Computed values

With GGA-PBEsol, we obtain for ordered CdTe<sub>0.25</sub>Se<sub>0.75</sub> (space group No. 215) (remark: without LO-TO splitting) an ω<sub>max</sub>(Γ) of 177 cm^-1. With GGA-PBEsol, we obtain for Al<sub>3</sub>As<sub>2</sub>Sb (space group No. 119) (remark: without LO-TO splitting) an ω<sub>max</sub>(Γ) of 365 cm^-1. With PBE+D3(BJ), we obtain for P-aurous bromide (uniaxial strain ε = -1% along [100]) (remark: without LO-TO splitting) an ω<sub>max</sub>(Γ) of 240 cm^-1. With PET-OMat-S (machine-learned potential), we obtain for a sheet of GaS (remark: without LO-TO splitting) an ω<sub>max</sub>(Γ) of 345 cm^-1. With PET-OMAD-S (machine-learned potential), we obtain for Pt<sub>8</sub>In<sub>2</sub>Bi (space group No. 123) (remark: without LO-TO splitting) an ω<sub>max</sub>(Γ) of 185 cm^-1. Calculations on ScGaN2 (space group P-4m2) with GGA-PBE (remark: without LO-TO splitting) yield an ω<sub>max</sub>(Γ) of 623 cm^-1. Calculations on rock-salt InN (space group Fm-3m) (at 6 GPa) with SevenNet-0 (machine-learned potential) (remark: without LO-TO splitting) yield an ω<sub>max</sub>(Γ) of 309 cm^-1. Experiment gives InN (F-43m) a highest zone-centre phonon of 457 cm⁻¹ (film, Raman scattering). Calculations on lithium gallium diselenide (space group No. 187) with PBE+D3(BJ) (remark: without LO-TO splitting) yield an ω<sub>max</sub>(Γ) of 359 cm^-1. Calculations on BaSnZr<sub>2</sub>O<sub>6</sub> (space group No. 38) with SevenNet-l3i5 (machine-learned potential) (remark: without LO-TO splitting) yield an ω<sub>max</sub>(Γ) of 668 cm^-1. With PBE+D3(BJ), we obtain for In<sub>3</sub>PSb<sub>2</sub> (space group No. 119) (+1.5% biaxial strain parallel to (001)) (remark: without LO-TO splitting) an ω<sub>max</sub>(Γ) of 265 cm^-1. With r²SCAN, we obtain for lead zirconate titanate 50/50 (space group No. 123) (remark: without LO-TO splitting) an ω<sub>max</sub>(Γ) of 744 cm^-1. Calculations on ZrN (space group P63/mmc) (-1.5% biaxial strain in the (0001) plane) with GGA-PBEsol (remark: without LO-TO splitting) yield an ω<sub>max</sub>(Γ) of 644 cm^-1. Calculations on B2 nickel monoaluminide (space group No. 221) with r²SCAN (remark: without LO-TO splitting) yield an ω<sub>max</sub>(Γ) of 310 cm^-1. With PBE+D3(BJ), we obtain for baria (space group No. 129) (constrained to the PbO lattice) (remark: without LO-TO splitting) an ω<sub>max</sub>(Γ) of 440 cm^-1. When unstrained BaO (Fm-3m) is measured, the highest zone-centre phonon is 146 cm⁻¹ (infrared TO mode). Calculations on WSi<sub>3</sub>O<sub>8</sub> (space group No. 12) with GGA-PBE (remark: without LO-TO splitting) yield an ω<sub>max</sub>(Γ) of 847 cm^-1. Calculations on Ge<sub>5</sub>Si (space group No. 44) (+1.5% biaxial strain parallel to (001)) with PET-OMAD-S (machine-learned potential) (remark: without LO-TO splitting) yield an ω<sub>max</sub>(Γ) of 371 cm^-1.